We ran hybrid DFT (HSE06) on SnSi3GeO9 (#5) and found that its heat of formation is -2.34 eV per atom.
When gallium (#63) is calculated with DFT (r2SCAN), the volume is 18.1 Å^3/atom. Measurements on it find a volume of 18.68 Å³/atom (257 K, diffraction).
We ran DFT (PBEsol) on Zr4PdLi (#123) and found that its volume is 19.9 Å^3/atom.
We ran hybrid DFT (HSE06) on Sn2SiGeSe6 (P21) and found that its calculated bandgap is 1.57 eV.
We ran DFT (r2SCAN) on TiV2MoO6 (#146) (remark: doubtful) and found that its net magnetic moment μ is 0.20 μB/atom.
We ran r2SCAN+D4 on Hg2Mg4S3Se3 (#156) and found that its hole effective mass (harmonic mean over directions) is 0.401 m0.
When ScZrIn (I4mm) is calculated with hybrid DFT (HSE06), the incompressibility is 83 GPa.
We ran rVV10 on Hf2BC (#38) and found that its electronic DOS in a window of about ±0.2 eV centered on the Fermi energy is 0.334 states/eV per atom and its ⟨vF⟩ is 5.017 10⁵ m/s.
When NaMgAsO4 (#82) is calculated with MACE-MPA-0 (machine-learned potential), the incompressibility is 44 GPa.
When In4AsPBi2 (#82) ((001)-plane biaxial strain: -0.75%) is calculated with DFT (r2SCAN) (remark: without LO-TO splitting), the highest Γ-point phonon frequency is 296 cm-1.
When BaSrNb2O6 (#225) (at 5 gigapascals) is calculated with DFT-LDA, the calculated bandgap is 0.00 eV.
When Ni3V2O8 (Cmce) is calculated with MACE-MPA-0 (machine-learned potential), the Γ-point frequency of the computational cell's topmost phonon branch is 852.0 cm-1.